rSCAN predicts that Au2S [Pn-3m, no. 224] has a calculated lowest direct bandgap of 2.438 eV.
When unstrained GaSb (zincblende, F-43m) is measured, the band gap is 0.81 eV (4 K). DFT-PBEsol predicts that zinc-blende GaSb [F-43m] (-3.6% biaxial strain in the (001) plane) (remark: doubtful: the gap is so narrow that the bands may be crossed or inverted) has a calculated lowest direct bandgap of 0.117 eV.